Calculated properties

Formula  Space group  Method  Remark  Result  observed
Ca1 O4 Pb1 Rb2  P2/m, #10  r2SCAN  -  mean atomic volume 17 Å3/atom  -
N1 Zn1 Zr3  Pmmm, #47  r2SCAN  -  crystal density 6.625 g/cm^3; average nearest-neighbour interatomic distance 2.390 angstrom; unit-cell parameter a 3.286 angstrom; cell parameter along the b axis 4.339 angstrom; lattice constant c 6.208 angstrom; average distance from the Zn site to its 12 nearest neighbors 3.156 angstrom  -
1T-MnSe2  P-3m1  r²SCAN+rVV10  -  mean atomic volume 21 Å3/atom  MnSe2 (Pa-3): volume 22.02 Å³/atom (diffraction)
Cu3 Si1  Pm-3m, #221  HSE06  without LO-TO splitting  maximum zone-center phonon frequency (no LO-TO splitting) 266 cm-1  -
Cu1 La2 Pd1  P4/mmm, #123  PBEsol  -  mean atomic volume 23 Å3/atom  -
C5 Si3 Ti2  Imm2, #44  HSE06  doubtful: it includes the strain energy of another functional's geometry  formation enthalpy -0.2 eV per atom  -
Pt1 Se3 Te1 Zr1  P3m1, #156  r²SCAN+rVV10  -  formation enthalpy -1.0 eV per atom  -
ZnSc2SnN4  I-4  PBEsol  -  incompressibility 145 GPa  -